## AuCoSn2 [R3]
GGA-PBE results
N(E) within ~0.4 eV of EF: 0.619 states/eV per atom

## Cu3Au-type MnPt3, spins alternating (001) planes
optB88-vdW results
N(E) within ~0.4 eV of EF: 0.910 states/eV per atom
maximum spin magnetic moment on a single atom: 3.728 Bohr magnetons
total energy relative to the ferromagnetically initialized calculation: 27.63 meV per Mn atom
measured: MnPt3 (Cu3Au type, Pm-3m): ordered moment 3.64 μB (for Mn)

## NbO8Ti3 [#10]
PW91 results
remark: doubtful
N(E) within ~0.4 eV of EF: 0.339 states/eV per atom

## Y2Bi2NCl [P3m1]
PBE+D3(BJ) results
N(E) within ~0.4 eV of EF: 0.560 states/eV per atom

## C2SiW [#8], -0.5% uniaxial strain along [100]
GGA-PBEsol results
remark: doubtful: the average over energy may be far from the value at the Fermi level itself, and can even change the other way
N(E) within ~0.4 eV of EF: 0.347 states/eV per atom

## Mo3S8Ti [#187], -3% biaxial strain in the (0001) plane
r2SCAN+rVV10 results
remark: doubtful: the average over energy may be far from the value at the Fermi level itself, and can even change the other way
N(E) within ~0.4 eV of EF: 0.115 states/eV per atom

## L10 CoPt, spins alternating (001) planes
rSCAN results
N(E) within ~0.4 eV of EF: 0.854 states/eV per atom
maximum spin magnetic moment on a single atom: 2.108 Bohr magnetons
measured: CoPt (P4/mmm): ordered moment 1.7 μB (for Co, on a powder)

## Pt3PdSi4 [Pmc21]
GGA-PBE results
N(E) within ~0.4 eV of EF: 0.251 states/eV per atom

## Ag2Pd7Sn3 [#156]
GGA-PBEsol results
N(E) within ~0.4 eV of EF: 0.406 states/eV per atom

## Nb3CoNi4Si4 [Pm]
r²SCAN results
N(E) within ~0.4 eV of EF: 0.673 states/eV per atom

## Si8Ti3Zr [#8]
GGA-PBEsol results
N(E) within ~0.4 eV of EF: 0.279 states/eV per atom

## HfS8Sn3 [#65], at 1.5 GPa
r²SCAN results
N(E) within ~0.4 eV of EF: 0.334 states/eV per atom

## C3Ge3HfSi5 [#156]
GGA-PBE results
remark: doubtful
N(E) within ~0.4 eV of EF: 0.316 states/eV per atom

## GeSiW [#8], +1.6% uniaxial strain along [001], other dimensions held
GGA-PBE results
N(E) within ~0.4 eV of EF: 0.207 states/eV per atom

## TaNbSSe3 [P3m1], -1.5% biaxial strain in the (0001) plane
PBE+rVV10L results
remark: doubtful
N(E) within ~0.4 eV of EF: 0.668 states/eV per atom

## Al3C5Ti3 [#194]
GGA-PBEsol results
N(E) within ~0.4 eV of EF: 0.135 states/eV per atom
G_VRH: 155.1 GPa
VRH Young's modulus: 373.9 GPa
elastic tensor component C11: 432.4 GPa
elastic tensor component C12: 148.3 GPa
elastic tensor component C13: 100.2 GPa

## B2Fe5Si [#140]
RPBE results
N(E) within ~0.4 eV of EF: 0.828 states/eV per atom
DOS spin polarization near EF: -41.02 %
maximum spin magnetic moment on a single atom: 2.113 Bohr magnetons

## C4Ga2Mo3Ta3 [#156], on the lattice of Ta3Mo3Al2C4
GGA-PBEsol results
N(E) within ~0.4 eV of EF: 0.429 states/eV per atom

## C3Ge3PbSi5 [#156], +1.5% uniaxial strain along [1-100]
GGA-PBEsol results
N(E) within ~0.4 eV of EF: 0.112 states/eV per atom
strain energy Es: 1.638 meV atom⁻¹
tension-positive uniaxial stress: 2.132 GPa

## Fe2MnNi6Pt3 [#25], +3.6% biaxial strain in the (100) plane, other dimensions held
GGA-PBEsol results
N(E) within ~0.4 eV of EF: 0.811 states/eV per atom
DOS spin polarization near EF: -40.00 %
maximum spin magnetic moment on a single atom: 3.546 Bohr magnetons
strain energy Es: 42.14 meV atom⁻¹
average in-plane stress (σxx + σyy)/2 (tensile > 0): 14.81 GPa

## Ag5CuSn6 [P-3m1], -1% biaxial strain in the (0001) plane
LDA (VWN) results
N(E) within ~0.4 eV of EF: 0.334 states/eV per atom

## Si8C5Ge3 [Cm], +2.4% uniaxial strain along [001]
GFN1-xTB (tight binding) results
N(E) within ~0.4 eV of EF: 0.085 states/eV per atom

## Ge4MoV [#11], -3% uniaxial strain along [100], other dimensions held
optB86b-vdW results
N(E) within ~0.4 eV of EF: 0.430 states/eV per atom

## CoNiSi3V [#160]
BLYP results
N(E) within ~0.4 eV of EF: 0.582 states/eV per atom

## IrPt3Si4 [#8], -1% uniaxial strain along [001]
r²SCAN results
N(E) within ~0.4 eV of EF: 0.211 states/eV per atom
strain energy Es: 1.128 meV atom⁻¹
tension-positive uniaxial stress: -2.467 GPa

## Ti8C5 [R-3m], -0.75% uniaxial strain along [0001]
RPBE results
N(E) within ~0.4 eV of EF: 0.501 states/eV per atom

## O6Os2Rb beta-pyrochlore, +3% biaxial strain in the (001) plane, other dimensions held
GGA-PBEsol results
N(E) within ~0.4 eV of EF: 0.641 states/eV per atom
strain energy Es: 24.28 meV atom⁻¹
average in-plane stress (σxx + σyy)/2 (tensile > 0): 8.646 GPa

## S8TaW3 [#25], +2% biaxial strain in the (010) plane
r²SCAN results
N(E) within ~0.4 eV of EF: 0.193 states/eV per atom

## CaMg4Sc [#160], on the lattice of CaMg4Nd
r²SCAN results
N(E) within ~0.4 eV of EF: 0.848 states/eV per atom

## Co9LaMg2 [#166]
GGA-PBEsol results
remark: doubtful
N(E) within ~0.4 eV of EF: 1.258 states/eV per atom
DOS spin polarization near EF: -63.47 %
maximum spin magnetic moment on a single atom: 1.451 Bohr magnetons

## GeSi3TaTi [#21]
GGA-PBE results
N(E) within ~0.4 eV of EF: 0.287 states/eV per atom

## BiSbTe4 [Pmn21]
r2SCAN+rVV10 results
N(E) within ~0.4 eV of EF: 0.651 states/eV per atom